DFT results

formula; symmetry; case; functional; remark; result; expt.
LaZnAsO; P4/nmm; at 4 GPa; DFT-PBEsol; -; "unit-cell edge length a 4.011 Å; unit-cell edge length c 8.702 Å; density 7.002 g cm⁻³; average nearest-neighbor distance ⟨dNN⟩ 2.435 Å; mean distance between the zinc site and the 4 closest atoms 2.526 Å"; LaZnAsO (P4/nmm) at ambient pressure: a = 4.096, c = 9.07 Å (single crystal, single-crystal X-ray diffraction)
Ba₂OBr₂; Ibam, no. 72; keeping the Ba₂OI₂ lattice; vdW-DF-cx; without LO-TO splitting; highest Γ-point phonon frequency 394 cm^-1; -
InGaAlP₃; P3m1, no. 156; -; GFN1-xTB (tight binding); -; "VRH shear modulus G 33.18 GPa; Young's modulus (Voigt–Reuss–Hill average) 86.07 GPa; stiffness matrix element C11 118.5 GPa; stiffness matrix element C12 47.24 GPa; stiffness matrix element C13 42.54 GPa; stiffness matrix element C33 134.7 GPa"; -
CsCl-type ZnAg; -; -; WC; -; "density of electronic states g(E) within roughly 0.2 eV on either side of the Fermi level 0.243 states/eV per atom; mean carrier speed at the Fermi energy 14.65 10⁵ m/s"; -
Ge₂Si; P3m1, no. 156; -; GFN1-xTB (tight binding); -; atomic volume 23.5 Å^3/atom; -
Zn₃SeTe₂; P6₃mc, no. 186; -; Stillinger-Weber (force field); -; bulk modulus 69 GPa; -
CdSb; P63/mmc; -; DFT-PBE; -; calculated E_gap 0.00 eV; CdSb (Pbca): band gap = 0.46 eV (298 K)
Ta2NbC3; Ima2; on the lattice of Ta2NbN3; BLYP; -; density of electronic states g(E) within roughly 0.4 eV on either side of the Fermi level 0.559 states/eV per atom; -
Fe₂Co₂Ni; R3m, no. 160; -; DFT-r2SCAN; -; total magnetic moment per atom 1.92 μ_B/atom; -
HfZr₂TiO₈; Pm, no. 6; +3% isotropic strain within the (001) plane; DFT-PBE; -; atomic volume 20.5 Å^3/atom; -
MgHg₂S₃; Pmn2₁, no. 31; -; DFT (LDA); -; formation enthalpy -0.76 eV/atom; -
Sn6S; P-31c; +0.5% biaxial strain in the (0001) plane; GFN1-xTB (tight binding); -; atomic volume 20.1 Å^3/atom; -
SiGeN2O; P21; -; DFT-r2SCAN; -; formation enthalpy -1.28 eV/atom; -
orthorhombic perovskite potassium niobate; -; uniaxial strain ∥ [100]: -2%; HSE06@PBE; -; calculated minimum direct band gap 5.184 eV; -
MgZnSn₂O₆; R3, no. 146; -; rigid-ion Morse (force field); -; "VRH shear modulus G 64.35 GPa; Young's modulus (Voigt–Reuss–Hill average) 168.8 GPa; stiffness matrix element C11 288.2 GPa; stiffness matrix element C12 115.1 GPa; stiffness matrix element C13 81.46 GPa; stiffness matrix element C33 228.0 GPa"; -
sinoite (disilicon dinitride oxide); -; at a pressure of 15 GPa; DFT-PBE; -; "unit-cell edge length a 8.635 Å; lattice constant b 5.218 Å; unit-cell edge length c 4.717 Å; density 3.131 g cm⁻³; average nearest-neighbor distance ⟨dNN⟩ 1.658 Å; shortest center-to-vertex distance in the N coordination polyhedron 1.705 Å"; "Si2N2O (Cmc21): a = 8.891, b = 5.478, c = 4.83 Å (diffraction, on the paper's own axes); Si2N2O (Cmc21) at ambient pressure: density = 2.8 g/cm³ (theoretical (fully dense) density)"